{"formula": "BaScCuTe3", "sg": "P21/m", "case": "(110) facet, 7.6 Å thick film", "xc": "mBEEF", "remark": "doubtful: it includes the strain energy of another functional's geometry", "E_surf [J m⁻²]": 0.35}
{"formula": "Hf2Ti2C3N", "sg": "R-3m", "case": "neutral N vacancy, supercell of 32 atoms", "xc": "r²SCAN", "density of states N(E) averaged over approximately E_F ± 0.4 eV [states/eV per atom]": 0.227}
{"formula": "stannite Cu2HgSiTe4", "sg": "I-42m", "case": "substitutional Sn impurity at the Te site, site fraction 1/16", "xc": "HSE", "remark": "doubtful: it includes the strain energy of another functional's geometry", "substitutional energy [eV]": 2.04}
{"formula": "Pt4SSe2Te5", "sg": "P3m1", "case": "neutral Se vacancy (site 2 of 2), 36-atom simulation cell, with respect to the elemental phases", "xc": "mBEEF", "remark": "doubtful: it includes the strain energy of another functional's geometry", "defect formation energy [eV]": 1.31}
{"formula": "MgCu2Se2", "sg": "R-3m", "case": "(11-20) facet, 3.9 Å thick film", "xc": "HSE", "E_surf [J m⁻²]": 0.34}
{"formula": "Ag5F6", "sg": "C2/m", "case": "neutral Ag vacancy (site 1 of 3), Ag-rich limit, 33-atom supercell", "xc": "GGA-PBEsol", "defect formation energy [eV]": 0.42}
{"formula": "Co4Pt3Ni", "sg": "Immm", "xc": "GGA-PBEsol", "density of states N(E) averaged over approximately E_F ± 0.2 eV [states/eV per atom]": 1.089, "degree of spin polarisation around E_F [%]": -60.89, "G_Hill [GPa]": 109.6, "E_VRH [GPa]": 286.5, "largest local magnetic moment (spin contribution) [μB]": 1.855, "VRH Poisson's ratio": 0.307}
{"formula": "GeSb4Se7", "sg": "P-3m1", "case": "substitutional Cl impurity at the Se site (site 3 of 4), site fraction 1/28", "xc": "LDA", "computed energy gap between occupied and unoccupied states [eV]": 0.000}
{"formula": "Ca3LaNi8", "sg": "R3m", "xc": "HISS", "density of states N(E) averaged over approximately E_F ± 0.4 eV [states/eV per atom]": 0.413}
{"formula": "Ba2Pd6CuP", "sg": "R-3m", "xc": "r²SCAN", "unit-cell parameter a [Å]": 6.834, "c [Å]": 15.28, "density [g cm⁻³]": 8.125, "average distance from each atom to its closest neighbor [Å]": 2.531, "min. internuclear distance [Å]": 2.360}
{"formula": "Sr4BiBr5", "sg": "C2/m", "case": "(010) facet, 9.2 Å thick film", "xc": "HSE", "computed E_g [eV]": 1.48}
{"formula": "AgZnInSe3", "sg": "Cm", "case": "(010) facet, 6.2 Å thick film", "xc": "HSE", "ionization potential [eV]": 6.06}
{"formula": "Fe4CoNi3B4", "sg": "Amm2", "case": "neutral B-on-Fe antisite (next to 4 B, 1 Co, 3 Fe and 7 Ni), 36-atom cell, from the pure elements", "xc": "HSE", "remark": "doubtful: it includes the strain energy of another functional's geometry", "defect formation energy [eV]": 1.46}
{"formula": "Ca2PdCuP2", "sg": "P-6m2", "case": "substitutional Pt impurity at the Pd site, site fraction 1/4", "xc": "LDA", "remark": "doubtful", "density of states N(E) averaged over approximately E_F ± 0.4 eV [states/eV per atom]": 0.293}
{"formula": "TiTaNiAl5", "sg": "P4/mmm", "case": "substitutional Cd impurity at the Al site (next to 8 Al and 4 Ta), site fraction 1/20", "xc": "r²SCAN", "density of states N(E) averaged over approximately E_F ± 0.4 eV [states/eV per atom]": 0.677, "degree of spin polarisation around E_F [%]": 2.39, "largest local magnetic moment (spin contribution) [μB]": 0.743}
{"formula": "Sc5Co2In4", "sg": "Pbam", "case": "(100) facet, 7.5 Å thick film", "xc": "GGA-PBEsol", "density of states N(E) averaged over approximately E_F ± 0.2 eV [states/eV per atom]": 0.748}
{"formula": "SrPb3O4", "sg": "Pm-3m", "xc": "SevenNet-0 (machine-learned potential)", "G_Hill [GPa]": 35.55, "E_VRH [GPa]": 92.65, "highest Γ-point phonon frequency of the simulation cell [1/cm]": 184.8, "VRH Poisson's ratio": 0.303, "isotropic aggregate V_P [km/s]": 3.771, "v_t (polycrystal) [km/s]": 2.005}
{"formula": "hexagonal gallium(III) sulfide", "xc": "HSE", "computed widest band gap in the vicinity of the Fermi level [eV]": 2.935, "computed energy gap between occupied and unoccupied states [eV]": 2.935, "expt.": "Ga2S3 (Cc): band gap = 2.8 eV"}
{"formula": "Sc2InN3", "sg": "P2/m", "case": "substitutional Ge impurity at the In site, site fraction 1/4", "xc": "HSE", "computed widest band gap in the vicinity of the Fermi level [eV]": 1.218, "computed energy gap between occupied and unoccupied states [eV]": 0.000}
{"formula": "Sc2RhZn", "sg": "Fm-3m", "case": "(110) facet, 9.2 Å thick film", "xc": "WC", "work function [eV]": 3.61}
{"formula": "Cd3ZnS3Te", "sg": "Cm", "xc": "r²SCAN", "volume [A^3/atom]": 26.1}
{"formula": "Rh2ZnB", "sg": "Cmcm", "xc": "optPBE-vdW", "remark": "doubtful: it includes the strain energy of another functional's geometry", "ΔE_f [eV atom⁻¹]": -0.39}
{"formula": "rock salt chromium nitride", "sg": "Fm-3m", "xc": "r²SCAN", "remark": "not the ground state", "density of states N(E) averaged over approximately E_F ± 0.2 eV [states/eV per atom]": 0.434, "average electron speed at the Fermi level [10⁵ m/s]": 2.337, "degree of spin polarisation around E_F [%]": 82.73, "largest local magnetic moment (spin contribution) [μB]": 2.866, "expt.": "ordered moment = 2.4 μB (for Cr, in the orthorhombic phase below the Néel point, by neutron diffraction)"}
{"formula": "Rh5Zn", "sg": "P4/mmm", "case": "(101) facet, 5.2 Å thick film", "xc": "r²SCAN+D3(BJ)-ATM", "work function [eV]": 4.71}
{"formula": "KTcCl3", "sg": "Cc", "case": "neutral K vacancy (site 1 of 2), 40-atom simulation cell, with respect to the elemental phases", "xc": "PET-OMat-S (machine-learned potential)", "defect formation energy [eV]": 2.15}
{"formula": "ZrNi2Si2", "sg": "I4/mmm", "case": "substitutional Mg impurity at the Ni site, site fraction 1/10", "xc": "PET-OMat-S (machine-learned potential)", "substitutional energy [eV]": 1.67}
{"formula": "Tl2ZnSnS4", "sg": "C2", "xc": "GGA-PBEsol", "electron effective mass m* [m_0]": 0.51}
{"formula": "InAlAsSb", "sg": "P-4m2", "case": "neutral Sb antisite on the Al site, supercell of 32 atoms", "xc": "r²SCAN+D4", "remark": "doubtful", "total spin moment per cell [μB]": 0.222, "largest local magnetic moment (spin contribution) [μB]": 0.038}
{"formula": "TiCu2", "sg": "P63/mmc", "xc": "PET-OMat-S (machine-learned potential)", "compression modulus [GPa]": 123}
{"formula": "YMnSi", "sg": "Pnma", "case": "neutral Mn vacancy, 24-atom simulation cell, with respect to the elemental phases", "xc": "HSE", "remark": "doubtful: it includes the strain energy of another functional's geometry", "defect formation energy [eV]": 1.14}
{"formula": "Sc4Au2AgGa", "sg": "R-3m", "case": "(11-20) surface, 9.5 Å film", "xc": "vdW-DF2", "remark": "doubtful: it includes the strain energy of another functional's geometry", "E_surf [J m⁻²]": 0.91}
{"formula": "ordered Hg0.5Zn0.5Te", "sg": "I-42d", "case": "(110) facet, 11.1 Å thick film", "xc": "HSE", "computed E_g [eV]": 1.69}